| Formula | Symmetry | System | experimental value | Theory | Remark | Result |
|---|---|---|---|---|---|---|
| zinc-blende FeN | F-43m | (331) surface, no spin | - | DFT (PBEsol) | - | surface energy 1.66 J/m² |
| defect chalcopyrite manganese selenogallate | - | - | - | r2SCAN meta-GGA | - | shear modulus 21 GPa; Young's modulus 54 GPa |
| Ca2 Ga1 N4 Sb1(110) slab | No. 31 | - | - | r2SCAN meta-GGA | - | surface energy 0.81 J/m² |
| Fe7 Ga1 | No. 123 | - | - | r²SCAN+rVV10 | - | ratio of the second-greatest to the greatest of the three principal plasma energies 0.89; share of sunlight that a flat surface absorbs 38 %; transmittance of daylight through a film 10 nm thick 26 %; plasmonic quality −ε1/ε2 at 633 nm 0.18; reflectance at 633 nm 55 %; contrast of the reflectance between polarisations at 633 nm 5 points |
| B1 S4 Th5 | No. 87 | - | - | r2SCAN meta-GGA | - | volume 23.4 Å³ per atom |
| Cd1 Cu2 S3 Se1 Sn1 | No. 8 | temperature: 300, mass of: Cu, mass: 6.9 | - | Boltzmann equation in r²SCAN+rVV10, with Cu's mass set to 6.9 | - | share of the lattice thermal conductivity that is tunnelling between modes at 300 K by the Boltzmann equation in r2SCAN, with one element's mass changed 1.00 %; share of the heat-carrying phonons' scattering that is by four-phonon collisions at 300 K by the Boltzmann equation in r2SCAN, with one element's mass changed 17.0 %; free path beyond which half of the heat is carried at 300 K by the Boltzmann equation in r2SCAN, with one element's mass changed 116.3 nm; lattice thermal conductivity along a at 300 K by the Boltzmann equation in r2SCAN, with one element's mass changed 7.93 W/(m K); lattice thermal conductivity along b at 300 K by the Boltzmann equation in r2SCAN, with one element's mass changed 6.20 W/(m K); lattice thermal conductivity along c at 300 K by the Boltzmann equation in r2SCAN, with one element's mass changed 6.00 W/(m K) |
| Al2GeS | I-42d | - | - | r2SCAN meta-GGA | - | lattice thermal conductivity in its best direction at 300 K by the Boltzmann equation in r2SCAN 17.39 W/(m K) |
| Ca1 Ga1 | No. 63 | - | - | optB88-vdW | - | net magnetic moment 0.00 μB per atom |
| As1 Cd1 Ge1 P1 | No. 24 | - | - | HSE06 hybrid DFT | - | volume 23.8 Å³ per atom |
| lead metagermanate | No. 148 | - | - | r2SCAN meta-GGA | - | formation energy -1.65 eV per atom |
| Ba2 K1 Nb3 O9 | No. 164 | - | - | r²SCAN, with independent particles | - | film's extinction coefficient k at 365 nm 0.04; film's refractive index n at 365 nm 2.08 |
| As1 K1 Mg1 O4(010) slab | No. 33 | - | - | r2SCAN meta-GGA | - | surface energy 0.61 J/m² |
| wurtzite-stannite Cu2ZnGeS4 | Pmn21 | - | - | ensemble Monte Carlo (on r²SCAN's valleys corrected by HSE06) | - | drift velocity of electrons at 100 kV/cm 1.04 10⁷ cm/s |
| As3 W2 | No. 12 | - | - | r²SCAN, for the best-conducting or the mean polarisation | above a zero of ε1 at 0.46 eV that is too damped to count | energy of the lowest plasmon for the best-conducting or the mean polarisation 22.68 eV |
| Sr2Zn3Ge | Pmm2 | wavelength: 1000, thickness: 10 | - | r2SCAN meta-GGA | - | least plasma energy over polarisations 3.71 eV; ratio of the second-greatest to the greatest of the three principal plasma energies 0.99; width of the clear window above the lowest plasmon 0.00 eV; reflectance at 1000 nm 53 %; plasmonic quality −ε1/ε2 at 1000 nm 0.03; lightness L* 76 |
| Pb4Hf3TeO13 | R3m | - | - | DD-RSH-CAM with spin-orbit coupling | - | calculated band gap 2.99 eV |
| Ca2 Ge3 Pt1 | No. 191 | - | - | r2SCAN meta-GGA | - | contrast of the reflectance between polarisations at 555 nm 25 points |
| Cd1 Lu2 O4 | No. 62 | - | - | r2SCAN meta-GGA | - | volume 13.0 Å³ per atom |
| CaMgS2 | R-3m | - | - | Kwant, on bands from HSE06 with spin-orbit coupling | or more, for an indirect gap, without phonons | tunnelling resistance at zero bias 5 log₁₀ of Ω cm² |
| Ag2 Hg1 S3 Se1 Si1 | No. 8 | - | - | HSE06 hybrid DFT | - | formation energy -0.41 eV per atom |
| Bi2 Mn1 Sc6 | No. 189 | - | - | DFT (PBEsol) | - | density 6.19 g/cm³; energy above competing phases -13 meV/atom; states at Fermi level 0.50 per eV per atom |
| zinc-blende cadmium monosulfide | - | - | density = 4.83 g/cm³ (cubic, 298 K); CdS (P63mc): cohesive energy = 132 kcal/mol | r2SCAN meta-GGA | - | density 4.73 g/cm³; energy above competing phases -415 meV/atom; cohesive energy 2.81 eV/atom |
| Mn1 Pt5 | No. 65 | - | - | r2SCAN meta-GGA | - | ratio of the second-greatest to the greatest of the three principal plasma energies 0.92; share of sunlight that a flat surface absorbs 29 %; transmittance of daylight through a film 200 nm thick 0.00 %; plasmonic quality −ε1/ε2 at 555 nm 0.50; reflectance at 555 nm 67 %; contrast of the reflectance between polarisations at 555 nm 1 points |
| In3 Li6 Tl1 | No. 11 | - | - | r2SCAN meta-GGA | - | volume 18.9 Å³ per atom |
| Ag1 As1 Ca1 | No. 189 | - | - | r2SCAN meta-GGA | - | net magnetic moment 0.00 μB per atom |
| DyZn5 | P6/mmm | - | volume = 17.75 Å³/atom (diffraction) | r2SCAN meta-GGA | - | volume 16.5 Å³ per atom |
| PrCd3P3 | P63/mmc | - | - | HSE06 hybrid DFT | 4f moments left out | net magnetic moment 0.00 μB per atom |
| Ca1 Hg1 P4 Sn2 | No. 82 | - | - | r²SCAN+rVV10 | - | net magnetic moment 0.00 μB per atom |
| LuP3O9 | Cc | - | - | HSE06 hybrid DFT | - | calculated band gap 7.67 eV |
| Bi4 Mn3 O12 Sc1 | No. 5 | - | - | r2SCAN meta-GGA | - | formation energy -1.88 eV per atom |
| cubic tantalum(III) nitride | - | - | TaN (phase not stated): formation enthalpy = -58.2 kcal/mol (298 K) | r2SCAN meta-GGA | - | formation energy -0.96 eV per atom |
| Br6 Na3 Nd1 | No. 146 | - | - | r²SCAN+rVV10 | - | density 3.72 g/cm³; energy above competing phases 35 meV/atom |